{"compound": "Sr2RuAlO6", "space_group": "Fm-3m, No. 225", "method": "HSE12s", "remark": "not the ground state", "max. atomic spin moment m_s [μB]": 2.170}
{"compound": "FeBi2O6", "space_group": "Pnnm", "system": "at 10 GPa", "method": "HSE06", "max. atomic spin moment m_s [μB]": 1.061}
{"compound": "Sr2RuRhO6", "space_group": "R-3", "method": "HSEsol", "max. atomic spin moment m_s [μB]": 1.993}
{"compound": "CaInVF6", "space_group": "P312, No. 149", "system": "+2% uniaxial strain along [0001]", "method": "LDA+U", "max. atomic spin moment m_s [μB]": 1.842}
{"compound": "C14H16Cu2N8S4", "space_group": "P-1, No. 2", "system": "at 0.5 GPa", "method": "r²SCAN+D3(BJ)", "max. atomic spin moment m_s [μB]": 0.510}
{"compound": "BaSrCaFeO6", "space_group": "I-4m2, No. 119", "method": "HSE06", "max. atomic spin moment m_s [μB]": 2.629}
{"compound": "TaMnIr2", "space_group": "P4/mmm, No. 123", "system": "spins 120° spiral", "method": "PBEsol", "max. atomic spin moment m_s [μB]": 1.838}
{"compound": "MgNiSn2O6", "space_group": "R3, No. 146", "system": "spins alternating (0001) planes", "method": "r²SCAN50", "max. atomic spin moment m_s [μB]": 1.843, "total energy relative to the FM-initialised calculation [meV per Ni atom]": 0.57}
{"compound": "SrNi2O6", "space_group": "P-31m, No. 162", "method": "HSE12", "max. atomic spin moment m_s [μB]": 0.400}
{"compound": "Cr2P2O7 (chromium(II) diphosphate)", "space_group": "P21/c, No. 14", "system": "on the lattice of Co2P2O7", "method": "HSE06", "max. atomic spin moment m_s [μB]": 3.709}
{"compound": "BaCrS2", "space_group": "P4/nmm, No. 129", "system": "spins up-up-down-down", "method": "HSE06", "max. atomic spin moment m_s [μB]": 3.480}
{"compound": "Mg2MoInO6", "space_group": "R3", "method": "r2SCAN", "max. atomic spin moment m_s [μB]": 0.853}
{"compound": "FeNbGe2", "space_group": "Pmmn", "system": "spins up-down-up-down", "method": "rev-vdW-DF2", "max. atomic spin moment m_s [μB]": 1.768, "energy difference E − E(ferromagnetic start) [meV per Fe atom]": 300.5}
{"compound": "Li2SrCrO4", "space_group": "I-42m, No. 121", "method": "r²SCAN+SOC", "max. atomic spin moment m_s [μB]": 1.813, "largest orbital moment magnitude on any atom [μB]": 0.027}
{"compound": "IrPt4Ag3", "space_group": "P3m1, No. 156", "method": "LDA", "remark": "doubtful", "max. atomic spin moment m_s [μB]": 0.001}
{"compound": "Mn3S2Se", "space_group": "P63mc", "method": "r2SCAN", "max. atomic spin moment m_s [μB]": 4.492}
{"compound": "LuVF6", "space_group": "Fm-3m", "method": "r²SCAN+SOC", "max. atomic spin moment m_s [μB]": 1.881, "largest orbital moment magnitude on any atom [μB]": 0.130}
{"compound": "Mg2CuHg3O6", "space_group": "C2/m, No. 12", "method": "PBEsol+U", "max. atomic spin moment m_s [μB]": 0.786}
{"compound": "Mg4Mn3S6Se", "space_group": "R3m", "method": "HSE06", "max. atomic spin moment m_s [μB]": 4.530}
{"compound": "alpha-nickel molybdate", "method": "optB88-vdW", "max. atomic spin moment m_s [μB]": 1.540, "experiment": "ordered moment 1.45 μB (for Ni, 1.5 K, neutron powder diffraction)"}
{"compound": "Mn3P", "space_group": "P6322, No. 182", "method": "HSE06", "remark": "not the ground state", "max. atomic spin moment m_s [μB]": 3.190}
{"compound": "Tl2RhF6", "space_group": "Fm-3m, No. 225", "system": "-2% uniaxial strain along [110]", "method": "r2SCAN", "max. atomic spin moment m_s [μB]": 0.615, "E_strained − E_unstrained [meV per atom]": -8.175, "tension-positive uniaxial stress [GPa]": -0.117}
{"compound": "Co2CrGaO6", "space_group": "R3, No. 146", "method": "vdW-DF-C09", "max. atomic spin moment m_s [μB]": 2.501}
{"compound": "UCu2P2O10", "space_group": "C2/m, No. 12", "method": "PBEsol", "max. atomic spin moment m_s [μB]": 0.611}